Simulation summary

AgIn4LiSn2Sr2 in Amm2, no. 38 by r2SCAN → theoretical electronic band gap 0.0 eV
B2Y in P6/mmm, no. 191, on the lattice of NpB2 by r2SCAN → DOS near EF (about ±0.4 eV) 0.372 states/eV per atom, isotropic shear modulus μ (Hill approximation) 164.7 GPa, VRH Young's modulus 385.5 GPa, elastic stiffness constant C11 432.1 GPa, elastic stiffness constant C12 59.20 GPa, elastic stiffness constant C13 106.1 GPa
HgMgTe2 in R3m, no. 160 by HSE06@PBE → theoretical minimum direct band gap 0.948 eV
O2S in Aea2, no. 41 by HSE06+D3 → theoretical minimum direct band gap 5.178 eV, hole effective mass (harmonic mean over directions) 2.034 m_0
CuSi2 in Fm-3m, no. 225 by HSE06 (remark: doubtful: it includes the strain energy of another functional's geometry) → formation enthalpy 0.3 eV per atom
Mo3S7SeV in Cm, no. 8, on the lattice of TaMo3S7Se by rVV10 → DOS near EF (about ±0.4 eV) 0.336 states/eV per atom
GeBr4 in C2/c, at 8 GPa by r2SCAN+D3(BJ) → theoretical electronic band gap 2.8 eV
O12Sc6W in R-3, no. 148 by evGW0@PBEsol → theoretical minimum direct band gap 5.233 eV
GaS in R-3m, no. 166 by rev-vdW-DF2 → volume per atom 22 Å^3/atom; vs measured: GaS (P63/mmc): volume 21.57 Å³/atom (diffraction)
Cl2NiOPt in C2/c, no. 15 by PBEsol → volume per atom 18 Å^3/atom
AgCuS in Ima2, no. 46 by HSE06+D3(BJ) → theoretical electronic band gap 1.1 eV; vs measured: AgCuS (room-temperature orthorhombic (beta), Cmc21): band gap 0.9 eV (optical diffuse reflectance)
In6N2P3Sb in Pm, no. 6 by PET-OMat-S (machine-learned potential) → bulk modulus 63 GPa
AlC2RuZr4 in P-6m2, no. 187, at 8 GPa by r2SCAN → volume strain εV -4.716 %
N2W in R-3m, no. 166 by r2SCAN → elastic stiffness constant C13 294.5 GPa, elastic stiffness constant C33 456.8 GPa, elastic stiffness constant C44 159.3 GPa, polycrystalline Poisson's ratio ν (Hill average) 0.410, isotropic aggregate VP 5.968 km/s, isotropic aggregate VS 2.334 km/s
BrCs2N3 in P4/mbm, no. 127 by SevenNet-0 (machine-learned potential) → formation enthalpy -0.8 eV per atom
PbSe2Zn in I-42d, no. 122 by PET-OMAD-S (machine-learned potential) → volume per atom 26 Å^3/atom